crystal, symmetry, system, measured, method, remark, result
hexagonal Al1 As3 B2, P-6m2, -, -, PBE+D3(BJ), -, density 4.308 g/cm³; mean distance to the nearest neighbour 2.095 Å; lattice constant a 3.387 Å; mean distance from the As site to its 3 nearest neighbours 2.157 Å
rhombohedral Al1 Ni1, R-3m, -, "Al1 Ni1 (B2, Pm-3m): density = 5.9 g/cm³", DFT (PBEsol), -, density 5.829 g/cm³; mean distance to the nearest neighbour 2.482 Å; lattice constant a 2.702 Å; lattice constant c 11.59 Å; mean distance from the Ni site to its 12 nearest neighbours 2.592 Å
rhombohedral As4 Ga3 In2 N1, R3m, -, -, DFT (PBEsol), -, density 5.634 g/cm³; mean distance to the nearest neighbour 2.341 Å; lattice constant a 3.966 Å; lattice constant c 48.86 Å; mean distance from the N site to its 4 nearest neighbours 2.250 Å
6H-SiC, -, "at 12 GPa, started as P63mc (form 2)", "SiC (α (6H), P63mc) at ambient pressure: density = 3.2 g/cm³", DFT (PBEsol), -, density 3.385 g/cm³; mean distance to the nearest neighbour 1.854 Å; shortest distance from Si to another atom 1.853 Å
rhombohedral N2 W1 Zr1, R-3m, -, -, DFT (PBEsol), -, density 11.67 g/cm³; mean distance to the nearest neighbour 2.194 Å; lattice constant a 3.149 Å; lattice constant c 15.07 Å; mean distance from the W site to its 6 nearest neighbours 2.177 Å
monoclinic Ge2 Mo1 Pd1, P2₁, -, -, DFT (PBEsol), -, density 9.539 g/cm³; mean distance to the nearest neighbour 2.527 Å; lattice constant a 4.937 Å; lattice constant b 4.849 Å; lattice constant c 5.058 Å; β of the conventional cell 91.88 °
cubic Ir1 Mg1 O6 Sr2, Fm-3m, -3.6% biaxial strain in the (001) plane, -, DFT (PBE), not the ground state, density 6.741 g/cm³; mean distance to the nearest neighbour 2.076 Å; shortest distance from Ir to its first shell of neighbours 1.894 Å; longest distance from Ir to its first shell of neighbours 1.963 Å; strain normal to the (001) plane 2.861 %
trigonal C1 Ge1 Sn2, P3m1, -, -, DFT (PBEsol), -, density 6.168 g/cm³; mean distance to the nearest neighbour 2.217 Å; lattice constant a 3.868 Å; lattice constant c 6.692 Å; mean distance from the C site to its 4 nearest neighbours 2.237 Å
LaFeAl2O6, R32, -, -, DFT (PBE), not the ground state, density 5.485 g/cm³; mean distance to the nearest neighbour 1.965 Å; lattice constant a 5.239 Å; lattice constant c 13.17 Å; mean distance from the Fe site to its 3 nearest neighbours 2.004 Å
hexagonal YAlO₃, P6₃/mmc, -, "a = 3.68, c = 10.52 Å ((1,0)-type); YAlO3 (orthorhombic, Pnma): density = 5.35 g/cm³ (single crystal, undoped)", DFT (PBEsol), -, density 4.656 g/cm³; mean distance to the nearest neighbour 1.932 Å; lattice constant a 3.447 Å; lattice constant c 11.36 Å; shortest distance from Al to another atom 1.810 Å
orthorhombic Hf1 O8 Ti1 Zr2, Immm, -, -, DFT (PBE), -, density 5.986 g/cm³; mean distance to the nearest neighbour 2.033 Å; lattice constant a 6.372 Å; lattice constant b 6.827 Å; lattice constant c 6.846 Å; mean distance from the Zr site to its 6 nearest neighbours 2.107 Å
rock-salt CrN, Fm-3m, -, "density = 6.1 g/cm³ (NaCl type, X-ray density, X-ray powder diffraction), a = 4.15 Å (fcc)", DFT-LDA, not the ground state, density 6.885 g/cm³; mean distance to the nearest neighbour 1.997 Å; lattice constant a 3.993 Å; mean distance from the Cr site to its 6 nearest neighbours 1.997 Å
tetragonal Hg1 Sb1 Zn1, P4/nmm, -, -, r2SCAN meta-GGA, -, density 8.274 g/cm³; mean distance to the nearest neighbour 2.900 Å; lattice constant a 3.868 Å; mean distance from the Hg site to its 9 nearest neighbours 3.487 Å
CuNi2TeO6, R3, -, -, DFT (PBE), -, density 6.224 g/cm³; mean distance to the nearest neighbour 2.002 Å; lattice constant a 5.149 Å; lattice constant c 14.10 Å; mean distance from the Cu site to its 6 nearest neighbours 2.174 Å
Bi2FeAlO6, P4/mmm, -, -, DFT (PBE), -, density 8.875 g/cm³; mean distance to the nearest neighbour 2.058 Å; lattice constant a 3.805 Å; lattice constant c 7.713 Å; mean distance from the Fe site to its 6 nearest neighbours 1.922 Å
monoclinic Al5 As6 In1, Cm, -, -, DFT (PBE), -, density 3.959 g/cm³; mean distance to the nearest neighbour 2.491 Å; lattice constant a 21.29 Å; lattice constant b 4.095 Å; lattice constant c 6.730 Å; β of the conventional cell 90.03 °
NiCoPd, P3m1, -, -, DFT (PBE), -, density 9.846 g/cm³; mean distance to the nearest neighbour 2.508 Å; lattice constant a 2.632 Å; lattice constant c 6.299 Å; mean distance from the Ni site to its 12 nearest neighbours 2.596 Å
Ir2Se3Te, P3m1, -, -, PBE+D3(BJ), -, density 9.844 g/cm³; mean distance to the nearest neighbour 2.544 Å; lattice constant a 3.550 Å; lattice constant c 11.58 Å; mean distance from the Ir site to its 6 nearest neighbours 2.562 Å
orthorhombic Li1 Nb1 O3, Amm2, -, "Li1 Nb1 O3 (R3c): density = 4.7 g/cm³ (single crystal, Li-deficient)", r2SCAN meta-GGA, -, density 3.962 g/cm³; mean distance to the nearest neighbour 1.868 Å; lattice constant a 3.856 Å; lattice constant b 5.497 Å; lattice constant c 5.847 Å; mean distance from the Li site to its 12 nearest neighbours 2.792 Å
hexagonal Hf1 Si1, P6₃/mmc, started as wurtzite, "Hf1 Si1 (FeB type, Pnma): density = 10.27 g/cm³", DFT (PBE), -, density 7.161 g/cm³; mean distance to the nearest neighbour 2.623 Å; lattice constant a 4.592 Å; lattice constant c 5.247 Å; shortest distance from Hf to another atom 2.623 Å
trigonal Au1 Cu1 Sb1 Sn1, P3m1, -, -, DFT (PBE), -, density 9.526 g/cm³; mean distance to the nearest neighbour 2.730 Å; lattice constant a 4.344 Å; lattice constant c 5.344 Å; mean distance from the Sb site to its 6 nearest neighbours 2.845 Å
In5PAs2Sb2, Imm2, -, -, DFT (PBE), -, density 5.260 g/cm³; mean distance to the nearest neighbour 2.679 Å; lattice constant a 4.472 Å; lattice constant b 22.41 Å; lattice constant c 6.289 Å; mean distance from the In site to its 4 nearest neighbours 2.739 Å
WSi2, Fm-3m, -, "WSi2 (C11b, I4/mmm): density = 9870 kg/m³", DFT (PBEsol), -, density 8.012 g/cm³; mean distance to the nearest neighbour 2.528 Å; lattice constant a 5.838 Å; shortest distance from W to another atom 2.528 Å
cubic Cs2 F6 In1 Rb1, Fm-3m, -, -, DFT (PBEsol), -, density 4.611 g/cm³; mean distance to the nearest neighbour 2.386 Å; lattice constant a 9.419 Å; mean distance from the Rb site to its 6 nearest neighbours 2.632 Å
trigonal Pt2 Se6 V1, P-3m1, -, -, PBE+D3(BJ), -, density 8.427 g/cm³; mean distance to the nearest neighbour 2.518 Å; lattice constant a 3.680 Å; lattice constant c 15.37 Å; mean distance from the V site to its 6 nearest neighbours 2.546 Å
rhombohedral C1 N1 Ta1 Zr1, R3m, -, -, DFT (PBEsol), -, density 10.83 g/cm³; mean distance to the nearest neighbour 2.221 Å; lattice constant a 3.180 Å; lattice constant c 15.67 Å; mean distance from the Zr site to its 6 nearest neighbours 2.295 Å
trigonal Cu1 Ga1 Sb2 Se5, P3m1, -, -, PBE+D3(BJ), -, density 6.362 g/cm³; mean distance to the nearest neighbour 2.696 Å; lattice constant a 3.896 Å; lattice constant c 15.32 Å; mean distance from the Se site to its first shell of neighbours 2.760 Å
FeNi2O4, Fd-3m, +1.6% biaxial strain in the (001) plane, -, DFT (PBE), doubtful, density 5.878 g/cm³; mean distance to the nearest neighbour 1.860 Å; shortest distance from O to its first shell of neighbours 1.813 Å; longest distance from O to its first shell of neighbours 2.015 Å; strain normal to the (001) plane -2.678 %
cubic In2 Li1 Ru1, Fm-3m, -, a = 6.439 Å (diffraction), DFT (PBE), -, density 8.083 g/cm³; mean distance to the nearest neighbour 2.824 Å; lattice constant a 6.522 Å; mean distance from the Ru site to its 8 nearest neighbours 2.824 Å
tetragonal Sb1 Se5 Ta1, I4mm, -, -, DFT (PBE), -, density 3.523 g/cm³; mean distance to the nearest neighbour 2.510 Å; lattice constant a 6.609 Å; lattice constant c 15.05 Å; mean distance from the Se site to its 2 nearest neighbours 2.663 Å
trigonal Nd1 O3 Y1, P3m1, -, -, DFT (PBE), -, density 6.416 g/cm³; mean distance to the nearest neighbour 2.323 Å; lattice constant a 3.738 Å; lattice constant c 6.012 Å; mean distance from the Y site to its 7 nearest neighbours 2.410 Å
orthorhombic ordered Pd₂Ge₀.₇₅Si₀.₂₅, Pmm2, -, -, r2SCAN meta-GGA, -, density 10.26 g/cm³; mean distance to the nearest neighbour 2.502 Å; lattice constant a 4.372 Å; lattice constant b 5.666 Å; lattice constant c 7.171 Å; mean distance from the Pd site to its first shell of neighbours 2.792 Å